compound; symmetry; functional; formation energy per atom [eV/atom]; lab value
Ti5Si3; P63/mcm; GGA-PBE; -0.77; formation enthalpy -624 kJ/mol (mass spectrometry)
PaUW2B6; P-6m2; GGA-PBE; -0.51; -
Ca2NiSn2; No. 12; r²SCAN; -0.60; -
C2ONSF; No. 62; r2SCAN+D4; -0.40; -